Calculated properties

Formula & Symmetry & expt. & Method & Remark & Result \\
\hline
Ca$_2$Mn$_2$SbAs$_3$ & Imm2 & - & r2SCAN+rVV10 & - & maximum on-site magnetic moment 3.86 Bohr magnetons; spin polarization ratio at the Fermi energy (absolute value) 0.0 %; energy by which FM order is favored over the best competing order -455.7 meV per magnetic atom \\
LiTl$_2$VCl$_6$ & P$\bar{3}$m1 & - & r2SCAN+U+rVV10 & - & maximum on-site magnetic moment 1.73 Bohr magnetons; saturation magnetic polarisation J$_s$ 0.00 T; energy by which FM order is favored over the best competing order -2 meV per magnetic atom \\
CoPO$_4$ & Cc & CoPO4 (Pnma): ordered moment 3.1 μB (for Co, neutron powder diffraction) & r2SCAN+U & - & maximum on-site magnetic moment 2.90 Bohr magnetons; saturation magnetic polarisation J$_s$ 0.00 T; energy by which FM order is favored over the best competing order -14 meV per magnetic atom \\
ZrFe$_2$Co$_3$ & P6/mmm & - & r²SCAN & - & maximum on-site magnetic moment 2.75 Bohr magnetons; saturation magnetic polarisation J$_s$ 1.36 T; spin polarization ratio at the Fermi energy (absolute value) 18 %; energy by which FM order is favored over the best competing order 147 meV per magnetic atom \\
Li$_2$CuHfO$_4$ & Imm2 & - & r²SCAN & - & maximum on-site magnetic moment 0.53 Bohr magnetons; saturation magnetic polarisation J$_s$ 0.00 T; energy by which FM order is favored over the best competing order -84 meV per magnetic atom \\
KCrF4 & Cmc21 & - & PBE & - & maximum on-site magnetic moment 2.29 Bohr magnetons; saturation magnetic polarisation J$_s$ 0.00 T; energy by which FM order is favored over the best competing order -26 meV per magnetic atom \\
FeGaAs$_2$ & I$\bar{4}$2d & - & r²SCAN & - & maximum on-site magnetic moment 3.31 Bohr magnetons; saturation magnetic polarisation J$_s$ 0.00 T; energy by which FM order is favored over the best competing order -380 meV per magnetic atom \\
GdV$_2$B$_6$ & P6/mmm & - & PBE & - & maximum on-site magnetic moment 6.87 Bohr magnetons; saturation magnetic polarisation J$_s$ 0.00 T; spin polarization ratio at the Fermi energy (absolute value) 0.0 %; energy by which FM order is favored over the best competing order -1 meV per magnetic atom \\
FeF3 & R3 & FeF3 (Fd-3m): ordered moment 3.32 μB (for Fe, by neutron scattering); FeF3 (R-3c): saturation magnetisation 0.004 T (300 K, weak net moment of antiferromagnet) & r2SCAN+U & - & maximum on-site magnetic moment 4.09 Bohr magnetons; saturation magnetic polarisation J$_s$ 0.00 T; energy by which FM order is favored over the best competing order -129 meV per magnetic atom \\
KCoCl$_3$ & Pnma & - & r2SCAN+U+rVV10 & - & maximum on-site magnetic moment 2.65 Bohr magnetons; saturation magnetic polarisation J$_s$ 0.00 T; energy by which FM order is favored over the best competing order -63 meV per magnetic atom \\
K$_2$LiCrF$_6$ & Fm$\bar{3}$m & - & r2SCAN+U & - & maximum on-site magnetic moment 2.40 Bohr magnetons; saturation magnetic polarisation J$_s$ 0.00 T; energy by which FM order is favored over the best competing order 0.0 meV per magnetic atom \\
Y$_3$Mg$_3$Co$_4$ & Amm2 & - & r²SCAN & - & maximum on-site magnetic moment 1.86 Bohr magnetons \\
Ni$_2$MnSe$_4$ & C2/m & - & r2SCAN+rVV10 & - & maximum on-site magnetic moment 3.74 Bohr magnetons; saturation magnetic polarisation J$_s$ 0.19 T; spin polarization ratio at the Fermi energy (absolute value) 40 %; energy by which FM order is favored over the best competing order 14 meV per magnetic atom \\
Li$_2$MnSiO$_4$ & Cmc2$_1$ & - & PBE & - & maximum on-site magnetic moment 3.89 Bohr magnetons; saturation magnetic polarisation J$_s$ 0.00 T; energy by which FM order is favored over the best competing order -12 meV per magnetic atom \\
Rb2CrH4 & P4/mmm & - & r²SCAN & - & maximum on-site magnetic moment 2.64 Bohr magnetons; saturation magnetic polarisation J$_s$ 0.00 T; energy by which FM order is favored over the best competing order -29 meV per magnetic atom \\
NiCrVO$_5$ & C2/c & - & r2SCAN+U & the magnetic order is undecided & maximum on-site magnetic moment 2.39 Bohr magnetons; saturation magnetic polarisation J$_s$ 0.00 T; energy by which FM order is favored over the best competing order -19 meV per magnetic atom \\